rhombohedral V6NO (R-3, No. 148)
functional: PBEsol
DOS within ~0.2 eV of E_F: 0.858 states/eV per atom

Cd3Be2STe4 (Cm)
functional: HSE06
theoretical VBM–CBM gap: 2.00 eV

wurtzite beryllium oxide, -1.2% uniaxial deformation along [1-100]
functional: HSE06
theoretical VBM–CBM gap: 9.69 eV
expt.: unstrained BeO (wurtzite, P63mc): band gap 10.63 eV (77 K, direct)

tetragonal ZnRhSi2 (P4/nmm, No. 129), +4.5% axial strain along [010] at fixed cross-section
functional: mBEEF
DOS within ~0.2 eV of E_F: 0.300 states/eV per atom

orthorhombic Na6O2ClBr (Cmmm, No. 65)
functional: CAM-B3LYP
theoretical VBM–CBM gap: 6.48 eV

orthorhombic Zr2TiCo3Cu6 (Fmmm, No. 69), under biaxial strain of +1.6% in the (001) plane, other dimensions fixed
functional: PET-OMat-S (machine-learned potential)
strain energy: 6.779 meV atom⁻¹
direction-averaged in-plane stress σ_ip (positive for tension): 4.910 GPa

orthorhombic VW3O8 (Imm2, No. 44)
functional: r2SCAN
remark: doubtful: the cells may differ in a second way, such as a distortion that only some of them made, so their differences needn't come from the stated change
relative energy E_rel (reference: Immm ordering): 6.247 meV atom⁻¹

rhombohedral K5H4Cl (R-3m, No. 166)
functional: HSE06
theoretical VBM–CBM gap: 4.66 eV

tetragonal Sc4FeCo3 (P4/mmm, No. 123)
functional: SevenNet-l3i5 (machine-learned potential)
remark: without LO-TO splitting
top zone-centre optical mode: 290 cm^-1

Cr3Au5 (Cmmm)
functional: r2SCAN
remark: not the ground state
magnetic moment per atom: 1.63 μB per atom

cubic Pb3GeO (Pm-3m, No. 221)
functional: r2SCAN
formation energy per atom: -0.19 eV/atom

monoclinic HgBH5 (C2/c, No. 15)
functional: HSE06
crystal density: 4.724 g/cm³
mean nearest-neighbour (NN) spacing: 1.395 Å
a-axis lattice constant: 7.041 Å
lattice parameter b: 7.325 Å
unit-cell parameter c: 6.637 Å
angle between the a and c axes of the conventional cell: 117.3 degrees

cubic rhodium (Fm-3m, No. 225), +2.4% uniaxial deformation along [111]
functional: PBEsol
cell volume per atom: 13.7 Å3/atom
expt.: unstrained Rh (Fm-3m): volume 13.75 Å³/atom (diffraction)

cubic PbSrInSbO6 (F-43m, No. 216), at the lattice parameters of PbSrBiSbO6
functional: HSE06
mean nearest-neighbour (NN) spacing: 2.235 Å
avg. NN distance at the In site (6 neighbors): 2.215 Å

B1 strontium oxide
functional: r2SCAN
theoretical VBM–CBM gap: 3.75 eV
expt.: band gap 5.7 eV

trigonal Ni2Mn (P-3m1, No. 164)
functional: r2SCAN
remark: not the ground state; doubtful
cell volume per atom: 11.7 Å3/atom

orthorhombic NiRh2Cu5 (Pmmm, No. 47)
functional: PET-OMat-S (machine-learned potential)
formation energy per atom: 0.07 eV/atom

LiS8 (Cm), at 3 GPa
functional: HSE06
theoretical VBM–CBM gap: 0.00 eV

rhombohedral Ti2ScN (R3m, No. 160)
functional: MACE-MPA-0 (machine-learned potential)
C44: 38.93 GPa
polycrystalline Poisson's ratio ν (Hill average): 0.288
longitudinal wave velocity of the polycrystalline aggregate: 7.086 km s⁻¹
polycrystalline transverse sound velocity: 3.865 km s⁻¹
θ_D^el: 521.6 K

CuPt-ordered In2PAs
functional: PBEsol
cell volume per atom: 26.8 Å3/atom

monoclinic Mg2CdGeS4 (Cm, No. 8), under biaxial strain of +1% in the (001) plane
functional: rev-vdW-DF2
DOS within ~0.2 eV of E_F: 0.019 states/eV per atom
strain energy: 1.565 meV atom⁻¹
direction-averaged in-plane stress σ_ip (positive for tension): 1.438 GPa

orpiment (arsenic trisulfide), under biaxial strain of +2% in the (010) plane, other dimensions fixed
functional: r2SCAN+D3(BJ)
hole effective mass (harmonic mean over directions): 1.231 mₑ
strain energy: 4.622 meV atom⁻¹
direction-averaged in-plane stress σ_ip (positive for tension): 1.601 GPa

Ir2NiSn (P4/mmm)
functional: SevenNet-0 (machine-learned potential)
cell volume per atom: 15.2 Å3/atom

orthorhombic Al5P2AsSb2 (Imm2, No. 44), 1.5 GPa
functional: MACE-MPA-0+D3(BJ) (machine-learned potential)
cell volume per atom: 23.3 Å3/atom

monoclinic benzene (C6H6) (P21/c)
functional: r2SCAN+D3(BJ)
cell volume per atom: 9.2 Å3/atom
expt.: volume 8.37 Å³/atom (120 K, diffraction)

monoclinic Mg3InHf4Co6 (Pm, No. 6)
functional: HSE06
formation energy per atom: 0.15 eV/atom

Sc7Ni2Te2 (Imm2)
functional: optB88-vdW
remark: doubtful: it includes the strain energy of another functional's geometry
formation energy per atom: -0.67 eV/atom

monoclinic V3Te2Se2 (C2/m, No. 12), moments aligned ferromagnetically
functional: PBEsol
a-axis lattice constant: 13.70 Å
lattice parameter b: 3.474 Å
unit-cell parameter c: 6.329 Å
crystal density: 7.027 g/cm³
mean nearest-neighbour (NN) spacing: 2.500 Å
angle between the a and c axes of the conventional cell: 117.3 degrees

BiFe2AlO6 (P4/mmm)
functional: WC
magnetic moment per atom: 0.58 μB per atom

tetragonal Pd3FePt4 (P4/mmm, No. 123), at the lattice parameters of Mn3FePt4
functional: PBEsol+DMFT
max. long-lived d moment (PM state): 2.649 Bohr magnetons
largest unscreened (instantaneous) d-shell local moment: 2.845 Bohr magnetons

rhombohedral Pb4SnSTe4 (R-3m, No. 166)
functional: PET-OMAD-S (machine-learned potential)
remark: without LO-TO splitting
top zone-centre optical mode: 182 cm^-1

Sc2GaF9 (P-3m1), -2.4% uniaxial strain along [0001]
functional: PET-MAD-S 1.6+D3(BJ) (machine-learned potential)
cell volume per atom: 15.2 Å3/atom